When ordered Hf$_{0.25}$Ti$_{0.25}$Zr$_{0.5}$O$_2$ in No. 1 is calculated with DFT-PBE, the volume is 11.6 Å³/atom.

We ran DFT-PBEsol on the (110) surface of anatase IrO$_2$ (thickness t = 6.8 Å) and found that its work function is 5.81 eV.

We ran DFT-PBEsol on the (11$\bar{2}$0) surface of ordered Sc$_{0.5}$Al$_{0.5}$N in No. 156 (thickness t = 8.3 Å) and found that its electron affinity is 2.17 eV.

When the (010) surface of LiBi2 in Cmcm (15.3 Å film) is calculated with DFT-PBEsol, the surface energy is 0.62 J/m2.

We ran DFT-PBE on LaAgO2 in R-3m and found that its volume is 19.8 Å³/atom.

When ordered Si$_2$Sn$_{0.5}$Ge$_{0.5}$C in No. 82 is calculated with r²SCAN+D3(BJ), the bulk modulus is 126 GPa.

We ran DFT-r2SCAN on Se substituting for P in NbP in I41md (5.56% Se) and found that its theoretical gap between filled and empty levels is 0.000 eV.

We ran WC on aluminum incorporated on the cadmium sublattice (next to 4 Se) in ordered CdSe$_{0.75}$Te$_{0.25}$ in No. 25 (Al doping level: 25%) (remark: doubtful) and found that its net spin moment of the cell is 0.053 μB and its largest spin moment on one atom is 0.014 μB.

When the (010) surface of ordered Zr$_{0.5}$Ti$_{0.5}$N in No. 59 (thickness t = 6.6 Å) is calculated with DFT-r2SCAN (remark: doubtful: it includes the strain energy of another functional's geometry), the surface energy is 1.40 J/m2.

When the (100) surface of ordered AgI$_{0.5}$Br$_{0.5}$ in No. 129 (thickness t = 6.4 Å) is calculated with HSE06@PBE, the ionization energy is 6.10 eV.

When the (10$\bar{1}$0) surface of NiAl in No. 166 (thickness t = 7.0 Å) is calculated with DFT-PBEsol, the work function is 4.41 eV. When NiAl (Pm-3m) is measured, the work function is 4.8 eV (single crystal, (110) face).

When tin incorporated on the gallium sublattice in ordered In$_{0.5}$Ga$_{0.5}$N in No. 160 (1 out of 7) is calculated with DFT (LDA) (remark: doubtful: it includes the strain energy of another functional's geometry), the substitution energy is 1.54 eV.